DFT results

r²SCAN run on C14 Fe2Hf (P63/mmc) finished: formation enthalpy = -0.25 eV/atom
r²SCAN run on AlZr8 (I4/mmm) finished: formation enthalpy = -0.09 eV/atom
r2SCAN+U+rVV10 run on Sr2CuO3Cl (P4/nmm) finished: formation enthalpy = -2.24 eV/atom
HSEsol run on spinel In2O4Zn finished: formation enthalpy = -1.65 eV/atom
r²SCAN run on SSeTl2 (Fmmm) finished: formation enthalpy = -0.35 eV/atom
r2SCAN+rVV10 run on As4Ga2Sr3 (C2/c) finished: formation enthalpy = -1.06 eV/atom
HSE06 run on AlGa2N3 (Imm2) finished: formation enthalpy = -0.86 eV/atom
r2SCAN+rVV10 run on GaPdY (Pnma) finished: formation enthalpy = -0.95 eV/atom
r²SCAN run on GaMoO2 (P2/c) finished: formation enthalpy = -1.44 eV/atom
r2SCAN+rVV10 run on half-Heusler VRuSb (F-43m) finished: formation enthalpy = -0.31 eV/atom
r²SCAN run on AsCHf2 (P63/mmc) finished: formation enthalpy = -1.12 eV/atom
GGA-PBEsol run on AuIn2Zr5 (P4/mmm) finished: formation enthalpy = -0.36 eV/atom
HSE06 run on LiMo2O8Sm (I-4) finished: formation enthalpy = -2.41 eV/atom
r²SCAN run on Ca2InN4P (P21) finished: formation enthalpy = -0.91 eV/atom
HSE06 run on thortveitite-type As2Ca2O7 finished: formation enthalpy = -2.16 eV/atom
rev-vdW-DF2 run on Nb2AuAl3 (P63/mmc) finished: formation enthalpy = -0.45 eV/atom
r²SCAN run on Rh (Fm-3m) finished: formation enthalpy = 0.00 eV/atom
r2SCAN+rVV10 run on NdBi3S6 (P21/m) finished: formation enthalpy = -0.94 eV/atom
r²SCAN run on La5Te7 (C2/m) finished: formation enthalpy = -1.85 eV/atom
r2SCAN+rVV10 run on In4SbTe3 (Pm-3m) finished: formation enthalpy = -0.33 eV/atom
vdW-DF-cx run on CTh2 (R-3m) finished: formation enthalpy = -0.24 eV/atom
rev-vdW-DF2 run on ilmenite NaNbO3 finished: formation enthalpy = -2.66 eV/atom; vs experimental value: NaNbO3 (Pbcm): formation enthalpy = -1315.9 kJ/mol (298 K)
r2SCAN+U run on Ge2MgO8Rh2 (Imm2) finished: formation enthalpy = -1.72 eV/atom
r²SCAN run on ordoñezite (O6Sb2Zn) finished: formation enthalpy = -1.60 eV/atom
r2SCAN+rVV10 run on CaGeLi2O4 (I-42m) finished: formation enthalpy = -2.49 eV/atom
r²SCAN run on DyKS2 (R-3m) finished: formation enthalpy = -2.19 eV/atom
HSE06 run on pyrochlore-type La2O7Zr2 finished: formation enthalpy = -3.65 eV/atom; vs experimental value: formation enthalpy = -3.865 eV/atom (powder, 298 K, high-temperature oxide melt drop solution calorimetry)
r2SCAN+rVV10 run on CdCsSe3Sm (Cmcm) finished: formation enthalpy = -1.61 eV/atom
r²SCAN run on Zr6Tc5Au (P-3m1) finished: formation enthalpy = -0.46 eV/atom
PBE0 run on BaTe3 (P-421m) finished: formation enthalpy = -1.05 eV/atom
GGA-PBEsol run on La7N2Sn3 (Cmmm) finished: formation enthalpy = -0.99 eV/atom
r2SCAN+rVV10 run on BO6Sc3 (Pnma) finished: formation enthalpy = -3.59 eV/atom